According to LC-ωPBE, rutile tin dioxide (ε_biax = +2% in the (100) plane, all other strains zero) has a calculated band gap of 7.87 eV. Experiment gives unstrained SnO2 (P42/mnm) a band gap of 3.6 eV (300 K, optical).
At the PBEsol level, rhombohedral Sn3Ge4 (R-3m) shows a B0 of 54 GPa.
According to PBEsol, Sc2YAlO6 (R-3) has an electron band mass of 1.75 m_e.
According to SOGGA11, Mo4ZnSiC2 (P-6m2) has a calculated band gap of 0.00 eV.
At the r2SCAN level, Ba2OsBiO6 (R-3) (+0.75% uniaxial strain along [1-100]) (remark: not the ground state) shows a lowest optical-branch frequency at the BZ center (negative for an imaginary mode) of 50.66 1/cm.
At the r2SCAN level, monoclinic Lu4S2TeSeH4 (C2/m) (remark: doubtful) shows an electron band mass of 0.30 m_e.
At the HSE06 level, cubic Ti3AuN (Pm-3m) (ε_biax = +3% in the (001) plane) shows a lowest optical-branch frequency at the BZ center (negative for an imaginary mode) of 124.5 1/cm.
According to LDA, MgZnO2 (R-3m) has a V/N of 9.2 A^3/atom.
According to r²SCAN+rVV10, tetragonal MoFe2ScN (P4/mmm) (remark: not the ground state) has a net magnetic moment μ of 0.85 Bohr magnetons per atom.
At the LAK level, cubic In3BN4 (P-43m) shows a V/N of 12.9 A^3/atom.
At the r2SCAN level, PdCd (Pm-3m) (on the lattice of PdIn) shows a mean NN distance of 2.829 Å and an average distance from the Cd site to its 8 nearest neighbors of 2.829 Å.
At the r²SCAN+D3(BJ) level, orthorhombic Be4SO3 (Amm2) (ε_biax = -1% in the (001) plane) (remark: without LO-TO splitting) shows a highest Γ-point phonon frequency of 933 1/cm.
According to PBEsol, orthorhombic Bi4O4TeSe (Cmmm) has a B0 of 83 GPa.
According to SevenNet-l3i5 (machine-learned potential), Ba3SrAu4Sn2 (C2) has a B0 of 36 GPa.
According to r2SCAN, C49 TiSi2 (Cmcm) (-1% biaxial strain in the (100) plane) (remark: without LO-TO splitting) has a highest Γ-point phonon frequency of 482 1/cm.
At the r2SCAN level, cubic ZrIrCoAl (F-43m) (ε_biax = -1.2% in the (001) plane) (remark: without LO-TO splitting) shows a highest Γ-point phonon frequency of 297 1/cm.